Calculated properties

Calculations on a neutral vacant indium site (VIn) (site 1 of 4) in In4Ga2P3Sb3 [P1] (calculated in a cell of 36 atoms) with GGA-PBEsol yield a DOS within ~0.4 eV of EF of 0.249 states/eV per atom. Calculations on Nb3O2N [P4/mmm] with MACE-MPA-0 (machine-learned potential) yield a mean atomic volume of 12.9 Å^3/atom. With r²SCAN+rVV10, we obtain for the (100) surface of VBiO3 [Pnma] (d_slab = 8.4 Å) a net magnetization of 0.40 μB/atom. Calculations on a neutral Co-on-Fe antisite in FeCoSb4 [P2/m] (24-atom cell) with PBEsol+DMFT yield a largest screened d-shell local moment in the paramagnetic phase of 0.616 μ_B and a largest instantaneous d-shell magnetic moment of 1.715 μ_B. Calculations on an arsenic-for-oxygen substitution (AsO) (4-fold site) in In2Ge2O7 [Fd-3m] (substituted fraction x = 1/28) with HISS yield a calculated gap between the highest occupied and lowest unoccupied levels of 1.830 eV, a total spin moment ms of the cell of 1 μ_B and a largest atomic spin magnetic moment of 0.337 μ_B. Calculations on an aluminum-for-platinum substitution (AlPt) (site 2 of 3) in Y2Pt4NiGa3 [C222] (substituted fraction x = 1/12) with GGA-PBEsol yield a substitution energy E_sub of 0.89 eV. Calculations on a (110) film of Zr3NbPd2 (about 10 Å thick ({110} on the underlying cubic axes), with Cu for the outermost Pd) with HSE06 yield a workfunction of 3.97 eV. In experiments on Si (Fd-3m), the band gap is 1.12 eV (diamond cubic, 300 K, absorptance spectroscopy with Tauc analysis). Calculations on Si with GW (G₀W₀@HSE06) yield a calculated largest energy gap near the Fermi level of 1.158 eV and a calculated gap between the highest occupied and lowest unoccupied levels of 1.158 eV. With GGA-PBEsol, we obtain for the (10-10) surface of In2Sn7 [P-31m] (d_slab = 9.8 Å) an average nearest-neighbor distance of 3.082 Å, a z_max − z_min of the slab's atomic positions of 7.908 Å and a shortest nearest-neighbor distance of 3.030 Å. Calculations on an erbium-for-calcium substitution (ErCa) in K2NiF4-type Ca2SiO4 (substituted fraction x = 1/10) with r²SCAN yield a total spin moment ms of the cell of 2.094 μ_B and a largest atomic spin magnetic moment of 2.329 μ_B. Calculations on Pd8Ga6SnGe [R3] with MACE-MPA-0 (machine-learned potential) yield a C44 of 43.91 GPa, a highest phonon frequency at q = 0 for the cell used in the calculation of 197.9 cm-1, an enthalpy of mixing ΔH_mix from the R3 end members Pd4Ga3Ge and Pd4Ga3Sn of 0.597 meV/atom, a VRH Poisson's ratio of 0.324, a polycrystalline longitudinal elastic wave velocity vl of 4.156 km/s and a polycrystalline transverse sound velocity of 2.121 km/s. With rVV10, we obtain for ordered MoS0.6Se1.4 [Cm] a formation energy per atom of -0.71 eV/atom. Calculations on the (100) surface of CdHgS2 [Pna21] (10.8 Å film) with TASK yield an IP of 5.91 eV. Calculations on FeCo4Ni4 [I4/mmm] with HSE06 yield a net magnetization of 1.58 μB/atom. Calculations on the (100) surface of FrCuF3 [I4/mcm] (13.3 Å film) with r²SCAN yield a surface energy per unit area of 0.23 J m⁻². With r²SCAN, we obtain for a (100) thin film of MgScZr (about 8 Å thick, with aluminum in place of the outermost magnesium) a workfunction of 3.34 eV. With HSE06, we obtain for a neutral vacant ruthenium site (VRu) (site 2 of 3) in Sc4Ru3In [P4/mmm] (32-atom supercell, elemental reference states) (remark: doubtful: it includes the strain energy of another functional's geometry) a formation enthalpy of 1.15 eV. Calculations on the (010) surface of Ti6C5O [C2/m] (d_slab = 4.5 Å) with MACE-MPA-0 (machine-learned potential) yield a surface energy per unit area of 3.99 J m⁻². Calculations on the (010) surface of FeIr4Rh3 [C2/m] (5.4 Å film) with optB88-vdW yield a net magnetization of 0.35 μB/atom. With BEEF-vdW, we obtain for Zn2SnO4 [Cmmm] a calculated largest energy gap near the Fermi level of 0.835 eV and a calculated gap between the highest occupied and lowest unoccupied levels of 0.835 eV. With HSE06, we obtain for a sulfur-for-oxygen substitution (S_O) (site 4 of 4) in Ti3VO8 [P2/m] (substituted fraction x = 1/32) a calculated largest energy gap near the Fermi level of 2.280 eV, a calculated gap between the highest occupied and lowest unoccupied levels of 2.280 eV, a total spin moment ms of the cell of 4 μ_B and a largest atomic spin magnetic moment of 0.851 μ_B. Calculations on a neutral vacant nitrogen site (VN) in Hf3N [P6322] (calculated in a cell of 24 atoms) with HISS yield a DOS within ~0.4 eV of EF of 0.333 states/eV per atom. With r²SCAN, we obtain for a zinc-for-gallium substitution (ZnGa) (site 2 of 2) in Ga3BP4 [P-4m2] (substituted fraction x = 1/12) an a-axis lattice constant of 3.647 Å, a c-axis length of 10.74 Å, a mean dopant-site bond length (CN = 4) of 2.313 Å and a lattice volume change on a per-atom basis of -0.446 %. Calculations on a neutral vacant nitrogen site (VN) (site 2 of 3) in ScHf4N5 [R-3m] (calculated in a cell of 30 atoms) with GGA-PBEsol yield a DOS within ~0.4 eV of EF of 0.277 states/eV per atom. Calculations on an indium-for-tin substitution (InSn) (next to 3 Ge and 1 Sn) in Sn3Ge5Si4 [Cm] (substituted fraction x = 1/9) with TPSS yield a calculated gap between the highest occupied and lowest unoccupied levels of 0.000 eV. With GGA-PBEsol, we obtain for a neutral platinum self-interstitial (Pt_i) in Zr4IrPt [P4/mcc] (calculated in a cell of 24 atoms) (remark: doubtful: the average over energy may be far from the value at the Fermi level itself, and can even change the other way) a DOS within ~0.4 eV of EF of 1.017 states/eV per atom. With r²SCAN+D3(BJ), we obtain for a two-dimensional crystal of SnS2 [R-3m] (3 monolayers) an orientationally averaged effective hole mass (harmonic average) of 2.063 m_e. With GGA-PBEsol, we obtain for TiV3In2C2 [P3m1] a DOS within ~0.4 eV of EF of 0.605 states/eV per atom. With r²SCAN, we obtain for a neutral Fe vacancy in Sc5Fe2Cu [Fmmm] (32-atom cell) a DOS within ~0.4 eV of EF of 1.011 states/eV per atom. With AM05, we obtain for a silver-for-rhodium substitution (AgRh) (9-fold site) in Rh2Al5 [P63/mmc] (substituted fraction x = 1/8) (remark: doubtful: it includes the strain energy of another functional's geometry) a substitution energy E_sub of 3.24 eV. Calculations on ordered Ta0.25Nb0.75Pd2 [Immm] with GGA-PBEsol (remark: doubtful: it relaxed to a cell whose proportions differ from the given one's by over 8%) yield a mean atomic volume of 15.6 Å^3/atom. Calculations on ZrIrAlGa [Cmc21] with r²SCAN yield an Al–neighbour distance averaged over the 12 closest atoms of 2.889 Å.